Computed values

1. Nb₂RuB₂ (space group P4/mnc): r²SCAN (remark: metallic, and in good metals electrons carry most of the heat) electronic thermal conductivity κe at 300 K estimated using the Wiedemann-Franz law 11 W m⁻¹ K⁻¹, B/G 1.76, longitudinal wave speed cL 7.59 km s⁻¹, transverse acoustic velocity 4.31 km s⁻¹, Debye-averaged speed of sound 4.79 km s⁻¹, Debye temperature 626 K, minimum phonon thermal conductivity 1.7 W m⁻¹ K⁻¹
2. Sr₃Al₂Ge₂ (space group Immm): r²SCAN (remark: metallic, and in good metals electrons carry most of the heat) electronic thermal conductivity κe at 300 K estimated using the Wiedemann-Franz law 11 W m⁻¹ K⁻¹, B/G 1.34, longitudinal wave speed cL 4.78 km s⁻¹, transverse acoustic velocity 2.92 km s⁻¹, Debye-averaged speed of sound 3.23 km s⁻¹, Debye temperature 315 K, minimum phonon thermal conductivity 0.64 W m⁻¹ K⁻¹
3. Sc3S4 (space group I4/mmm): r²SCAN (remark: metallic, and in good metals electrons carry most of the heat) electronic thermal conductivity κe at 300 K estimated using the Wiedemann-Franz law 28 W m⁻¹ K⁻¹, B/G 1.48, longitudinal wave speed cL 7.31 km s⁻¹, transverse acoustic velocity 4.36 km s⁻¹, Debye-averaged speed of sound 4.83 km s⁻¹, Debye temperature 533 K, minimum phonon thermal conductivity 1.2 W m⁻¹ K⁻¹
4. Ca₂In (space group Pnma): r²SCAN (remark: metallic, and in good metals electrons carry most of the heat) electronic thermal conductivity κe at 300 K estimated using the Wiedemann-Franz law 6.6 W m⁻¹ K⁻¹, B/G 1.67, longitudinal wave speed cL 3.99 km s⁻¹, transverse acoustic velocity 2.30 km s⁻¹, Debye-averaged speed of sound 2.56 km s⁻¹, Debye temperature 239 K, minimum phonon thermal conductivity 0.47 W m⁻¹ K⁻¹
5. PdAuIn2 (space group P-3m1): r²SCAN (remark: metallic, and in good metals electrons carry most of the heat) electronic thermal conductivity κe at 300 K estimated using the Wiedemann-Franz law 83 W m⁻¹ K⁻¹, B/G 7.32, longitudinal wave speed cL 3.28 km s⁻¹, transverse acoustic velocity 1.12 km s⁻¹, Debye-averaged speed of sound 1.27 km s⁻¹, Debye temperature 136 K, minimum phonon thermal conductivity 0.40 W m⁻¹ K⁻¹
6. NbRhCu₄ (space group F-43m): r²SCAN (remark: metallic, and in good metals electrons carry most of the heat) electronic thermal conductivity κe at 300 K estimated using the Wiedemann-Franz law 28 W m⁻¹ K⁻¹, B/G 2.41, longitudinal wave speed cL 5.70 km s⁻¹, transverse acoustic velocity 2.95 km s⁻¹, Debye-averaged speed of sound 3.30 km s⁻¹, Debye temperature 422 K, minimum phonon thermal conductivity 1.2 W m⁻¹ K⁻¹
7. ScTi₂N₂ (space group Immm): r²SCAN (remark: metallic, and in good metals electrons carry most of the heat) electronic thermal conductivity κe at 300 K estimated using the Wiedemann-Franz law 27 W m⁻¹ K⁻¹, B/G 1.36, longitudinal wave speed cL 8.89 km s⁻¹, transverse acoustic velocity 5.41 km s⁻¹, Debye-averaged speed of sound 5.98 km s⁻¹, Debye temperature 770 K, minimum phonon thermal conductivity 2.1 W m⁻¹ K⁻¹
8. LaOsGe₃ (space group I4mm): r²SCAN (remark: metallic, and in good metals electrons carry most of the heat) electronic thermal conductivity κe at 300 K estimated using the Wiedemann-Franz law 22 W m⁻¹ K⁻¹, B/G 1.95, longitudinal wave speed cL 4.49 km s⁻¹, transverse acoustic velocity 2.48 km s⁻¹, Debye-averaged speed of sound 2.76 km s⁻¹, Debye temperature 302 K, minimum phonon thermal conductivity 0.71 W m⁻¹ K⁻¹
9. Sr₃Ir₄Sn₄ (space group I-43m): r²SCAN (remark: metallic, and in good metals electrons carry most of the heat) electronic thermal conductivity κe at 300 K estimated using the Wiedemann-Franz law 5.5 W m⁻¹ K⁻¹, B/G 2.84, longitudinal wave speed cL 4.03 km s⁻¹, transverse acoustic velocity 1.97 km s⁻¹, Debye-averaged speed of sound 2.22 km s⁻¹, Debye temperature 228 K, minimum phonon thermal conductivity 0.53 W m⁻¹ K⁻¹
10. NbCo2Rh (space group P4/mmm): r²SCAN (remark: metallic, and in good metals electrons carry most of the heat) electronic thermal conductivity κe at 300 K estimated using the Wiedemann-Franz law 72 W m⁻¹ K⁻¹, B/G 2.07, longitudinal wave speed cL 5.91 km s⁻¹, transverse acoustic velocity 3.20 km s⁻¹, Debye-averaged speed of sound 3.57 km s⁻¹, Debye temperature 452 K, minimum phonon thermal conductivity 1.2 W m⁻¹ K⁻¹
11. L11 PdAg (space group R-3m): r²SCAN (remark: metallic, and in good metals electrons carry most of the heat) electronic thermal conductivity κe at 300 K estimated using the Wiedemann-Franz law 260 W m⁻¹ K⁻¹, B/G 2.98, longitudinal wave speed cL 4.30 km s⁻¹, transverse acoustic velocity 2.07 km s⁻¹, Debye-averaged speed of sound 2.33 km s⁻¹, Debye temperature 275 K, minimum phonon thermal conductivity 0.74 W m⁻¹ K⁻¹
12. Pt4GaSn (space group P4/mmm): r²SCAN (remark: metallic, and in good metals electrons carry most of the heat) electronic thermal conductivity κe at 300 K estimated using the Wiedemann-Franz law 150 W m⁻¹ K⁻¹, B/G 4.55, longitudinal wave speed cL 3.91 km s⁻¹, transverse acoustic velocity 1.61 km s⁻¹, Debye-averaged speed of sound 1.82 km s⁻¹, Debye temperature 207 K, minimum phonon thermal conductivity 0.58 W m⁻¹ K⁻¹
13. DyAl (space group Pm-3m): r²SCAN (remark: metallic, and in good metals electrons carry most of the heat) electronic thermal conductivity at 300 K from the Wiedemann–Franz law (PBEsol) 33 W m⁻¹ K⁻¹, B/G 1.77, longitudinal wave speed cL 4.19 km s⁻¹, transverse acoustic velocity 2.38 km s⁻¹, Debye-averaged speed of sound 2.64 km s⁻¹, Debye temperature 277 K, minimum phonon thermal conductivity 0.62 W m⁻¹ K⁻¹
14. Zr₆PtIn (space group Pm-3): r²SCAN (remark: metallic, and in good metals electrons carry most of the heat) electronic thermal conductivity κe at 300 K estimated using the Wiedemann-Franz law 8.0 W m⁻¹ K⁻¹, B/G 2.66, longitudinal wave speed cL 4.57 km s⁻¹, transverse acoustic velocity 2.29 km s⁻¹, Debye-averaged speed of sound 2.57 km s⁻¹, Debye temperature 276 K, minimum phonon thermal conductivity 0.66 W m⁻¹ K⁻¹
15. LaAg (space group Cmcm): r²SCAN (remark: metallic, and in good metals electrons carry most of the heat) electronic thermal conductivity at 300 K from the Wiedemann–Franz law (PBEsol) 7.6 W m⁻¹ K⁻¹, B/G 5.43, longitudinal wave speed cL 2.96 km s⁻¹, transverse acoustic velocity 1.14 km s⁻¹, Debye-averaged speed of sound 1.29 km s⁻¹, Debye temperature 125 K, minimum phonon thermal conductivity 0.31 W m⁻¹ K⁻¹ [measured: LaAg (cubic, Pm-3m): Debye temperature 125 K (calorimetric)]
16. Sr₂Zn₂Al (space group Immm): r²SCAN (remark: metallic, and in good metals electrons carry most of the heat) electronic thermal conductivity at 300 K from the Wiedemann–Franz law (PBEsol) 19 W m⁻¹ K⁻¹, B/G 1.61, longitudinal wave speed cL 3.84 km s⁻¹, transverse acoustic velocity 2.24 km s⁻¹, Debye-averaged speed of sound 2.48 km s⁻¹, Debye temperature 248 K, minimum phonon thermal conductivity 0.52 W m⁻¹ K⁻¹
17. chromium diphosphide (space group C2/m): r²SCAN (remark: metallic, and in good metals electrons carry most of the heat) electronic thermal conductivity κe at 300 K estimated using the Wiedemann-Franz law 16 W m⁻¹ K⁻¹, B/G 1.22, longitudinal wave speed cL 8.62 km s⁻¹, transverse acoustic velocity 5.39 km s⁻¹, Debye-averaged speed of sound 5.94 km s⁻¹, Debye temperature 761 K, minimum phonon thermal conductivity 2.0 W m⁻¹ K⁻¹
18. anti-NiAs-type rhodium monoboride: r²SCAN (remark: metallic, and in good metals electrons carry most of the heat) electronic thermal conductivity κe at 300 K estimated using the Wiedemann-Franz law 99 W m⁻¹ K⁻¹, B/G 2.59, longitudinal wave speed cL 6.91 km s⁻¹, transverse acoustic velocity 3.49 km s⁻¹, Debye-averaged speed of sound 3.91 km s⁻¹, Debye temperature 539 K, minimum phonon thermal conductivity 1.7 W m⁻¹ K⁻¹
19. CaIn (space group Pm-3m): r²SCAN (remark: metallic, and in good metals electrons carry most of the heat) electronic thermal conductivity κe at 300 K estimated using the Wiedemann-Franz law 35 W m⁻¹ K⁻¹, B/G 1.85, longitudinal wave speed cL 3.79 km s⁻¹, transverse acoustic velocity 2.12 km s⁻¹, Debye-averaged speed of sound 2.36 km s⁻¹, Debye temperature 231 K, minimum phonon thermal conductivity 0.48 W m⁻¹ K⁻¹
20. ZrI3 (space group P63/mcm): r2SCAN+rVV10 (remark: metallic, and in good metals electrons carry most of the heat) electronic contribution to the thermal conductivity (WF law, PBEsol with SOC, 300 K) 3.5 W m⁻¹ K⁻¹, B/G 1.34, longitudinal wave speed cL 2.46 km s⁻¹, transverse acoustic velocity 1.50 km s⁻¹, Debye-averaged speed of sound 1.66 km s⁻¹, Debye temperature 147 K, minimum phonon thermal conductivity 0.27 W m⁻¹ K⁻¹
21. CaRh₃B₂ (space group P6/mmm): r²SCAN (remark: metallic, and in good metals electrons carry most of the heat) electronic thermal conductivity κe at 300 K estimated using the Wiedemann-Franz law 78 W m⁻¹ K⁻¹, B/G 1.85, longitudinal wave speed cL 6.72 km s⁻¹, transverse acoustic velocity 3.77 km s⁻¹, Debye-averaged speed of sound 4.19 km s⁻¹, Debye temperature 531 K, minimum phonon thermal conductivity 1.4 W m⁻¹ K⁻¹
22. YCoSi₂ (space group Cmcm): r²SCAN (remark: metallic, and in good metals electrons carry most of the heat) electronic thermal conductivity κe at 300 K estimated using the Wiedemann-Franz law 30 W m⁻¹ K⁻¹, B/G 2.04, longitudinal wave speed cL 6.46 km s⁻¹, transverse acoustic velocity 3.51 km s⁻¹, Debye-averaged speed of sound 3.92 km s⁻¹, Debye temperature 462 K, minimum phonon thermal conductivity 1.2 W m⁻¹ K⁻¹
23. YRu₃B₂ (space group P6/mmm): r²SCAN (remark: metallic, and in good metals electrons carry most of the heat) electronic thermal conductivity κe at 300 K estimated using the Wiedemann-Franz law 20 W m⁻¹ K⁻¹, B/G 2.12, longitudinal wave speed cL 6.63 km s⁻¹, transverse acoustic velocity 3.57 km s⁻¹, Debye-averaged speed of sound 3.98 km s⁻¹, Debye temperature 503 K, minimum phonon thermal conductivity 1.4 W m⁻¹ K⁻¹ [measured: Debye temperature 420 K (polycrystal, calorimetric, low-temperature heat capacity)]
24. B1 lutetium monosulfide: r²SCAN (remark: metallic, and in good metals electrons carry most of the heat) electronic thermal conductivity κe at 300 K estimated using the Wiedemann-Franz law 28 W m⁻¹ K⁻¹, B/G 2.21, longitudinal wave speed cL 4.47 km s⁻¹, transverse acoustic velocity 2.37 km s⁻¹, Debye-averaged speed of sound 2.65 km s⁻¹, Debye temperature 295 K, minimum phonon thermal conductivity 0.71 W m⁻¹ K⁻¹